{"formula": "A15 Nb3Ge", "xc": "BLYP", "V/N [Å³ per atom]": 18.0, "measured": "volume 17.25 Å³/atom (diffraction)"}
{"formula": "ZrCl4", "sg": "No. 13", "xc": "revTPSS", "remark": "it relaxed far from the starting structure", "V/N [Å³ per atom]": 41.4, "measured": "volume 27.82 Å³/atom (diffraction)"}
{"formula": "rhombohedral LaAlO3", "xc": "LAK", "V/N [Å³ per atom]": 11.2, "measured": "volume 11.05 Å³/atom (diffraction)"}
{"formula": "Lu2O3", "sg": "Ia-3", "xc": "B3LYP", "V/N [Å³ per atom]": 14.4, "measured": "volume 14.04 Å³/atom (diffraction)"}
{"formula": "La4Cu6MnS10", "sg": "P-1", "xc": "SCAN", "V/N [Å³ per atom]": 19.3, "measured": "volume 19.36 Å³/atom (diffraction)"}
{"formula": "MoF5", "sg": "C2/m", "xc": "DFT (LDA)", "V/N [Å³ per atom]": 12.8, "measured": "volume 14.65 Å³/atom (diffraction)"}
{"formula": "α-quartz GeO2", "xc": "vdW-DF3-opt2", "V/N [Å³ per atom]": 13.5, "measured": "volume 13.53 Å³/atom (diffraction)"}
{"formula": "Ca10Ge16B6O51", "sg": "No. 32", "xc": "RPBE", "V/N [Å³ per atom]": 12.1}
{"formula": "CaMg2", "sg": "P63/mmc", "xc": "DFT-r2SCAN", "V/N [Å³ per atom]": 28.3, "measured": "volume 28.74 Å³/atom (293 K, diffraction)"}
{"formula": "orthorhombic perovskite NdGaO3", "xc": "r²SCAN+D3", "V/N [Å³ per atom]": 11.5, "measured": "volume 11.44 Å³/atom (diffraction)"}
{"formula": "CeCu2Si2", "sg": "No. 139", "xc": "optB86b-vdW", "V/N [Å³ per atom]": 16.2, "measured": "volume 16.59 Å³/atom (198 K, diffraction)"}
{"formula": "Ag2CrO4", "sg": "No. 62", "xc": "DFT (LDA)", "V/N [Å³ per atom]": 12.6, "measured": "volume 13.99 Å³/atom (diffraction)"}